How well do first-principles methods describe (C6H10N2)(ClO4)2 (P-1)?

Volume: calculated: r2SCAN+rVV10 9.51 Å³/atom | expt.: 9.88 Å³/atom (273 K, diffraction)